Simulation summary

1. Pb3ZnS3Se (No. 160): r²SCAN formation energy -0.61 eV/atom
2. CoCaNaH6 (No. 216): LAK formation energy -0.47 eV/atom
3. Lu6P3TeSe2 (C2/m): DFT-LDA (remark: doubtful: it includes the strain energy of another functional's geometry) formation energy -1.64 eV/atom
4. Zr2HfS2Se4 (No. 156), (0001) biaxial strain, ε = +1.5%: rVV10 computed band gap 0.50 eV
5. SnInLi6 (No. 187): GGA-PBEsol density of states within about 0.2 eV of the Fermi level 0.406 states/eV per atom
6. ZnTl2GeS4 (No. 121): r²SCAN hole mass (harmonic mean over directions) 0.787 m_e
7. ordered La3PSe1.5S0.5 (No. 5): DFT-LDA density of states within about 0.4 eV of the Fermi level 0.492 states/eV per atom
8. ScGeSb (P4/nmm): r²SCAN formation energy -0.55 eV/atom
9. chalcopyrite GaAgSe2, +2.4% axial strain along [110] at fixed cross-section: GLLB-SC computed band gap 1.06 eV; vs measured: unstrained GaAgSe2 (I-42d): band gap 1.7 eV (optical absorption edge)
10. Ga3Ca2Sr (No. 123): HSE computed band gap 0.00 eV
11. ordered Cs0.5Na0.5MgSb (No. 164): LAK (remark: doubtful: it includes the strain energy of another functional's geometry) formation energy -0.55 eV/atom
12. SnPb2Mg2S5 (No. 160), under 2 GPa: r²SCAN lattice constant a 3.924 Å, lattice constant c 49.45 Å, density 5.604 g/cm³, mean distance to the nearest neighbour 2.744 Å, shortest distance from Pb to its first shell of neighbours 2.914 Å, longest distance from Pb to its first shell of neighbours 2.946 Å
13. GaRhFeZr (No. 216), under 9 GPa: HSE computed smallest direct gap 0.875 eV
14. La2C (No. 164): r2SCAN+D3(BJ)-ATM resistivity times mean free path, ρλ (in the basal plane) 24.44 10⁻¹⁶ Ω m², resistivity times mean free path, ρλ (along c) 26.67 10⁻¹⁶ Ω m²
15. BiGaMg2O6 (No. 146), (10-10) biaxial strain, ε = -1.5%: GGA-PBEsol computed band gap 1.43 eV
16. MoSiSb (No. 107): HSE density of states within about 0.2 eV of the Fermi level 0.396 states/eV per atom, mean Fermi velocity 7.459 10⁵ m/s
17. NaRbBi2O4 (C2): r²SCAN mean distance from the O site to its 5 nearest neighbours 2.479 Å
18. Al2IrMo5 (No. 115): HISS density of states within about 0.2 eV of the Fermi level 0.472 states/eV per atom
19. Al2CuTi (No. 123): PET-OMAD-S (machine-learned potential) elastic constant C44 81.38 GPa, Poisson's ratio (Hill average) 0.260, longitudinal speed of sound in a polycrystal 6.481 km/s, transverse speed of sound in a polycrystal 3.691 km/s, elastic Debye temperature 502.8 K
20. BiAl5As2Se3 (No. 25): GGA-PBEsol hole mass (harmonic mean over directions) 0.206 m_e, shear modulus (Hill average) 21.82 GPa, Young's modulus (Hill average) 56.13 GPa, highest zone-centre vibration of the computed cell 401.7 cm⁻¹, energy of mixing from Al5As3Se3 and Al5Bi3Se3 in the Pmm2 structure 16.32 meV/atom, Poisson's ratio (Hill average) 0.286
21. CuGdO2 (No. 194), (0001) biaxial strain, ε = -2%: GGA-PBEsol strain normal to the (0001) plane 1.433 %
22. Ga2AlBN4 (P-42m), +2.25% shear strain between [100] and [001]: DSH computed smallest direct gap 4.675 eV
23. ordered Ge0.625Si0.375 (No. 8): GFN1-xTB (tight binding) volume 23.4 Å³/atom
24. Sn2VTa (No. 107), under 3 GPa: r²SCAN lattice constant a 3.294 Å, lattice constant c 14.93 Å, density 9.626 g/cm³, mean distance to the nearest neighbour 2.748 Å, shortest distance from Sn to its first shell of neighbours 2.826 Å, longest distance from Sn to its first shell of neighbours 3.294 Å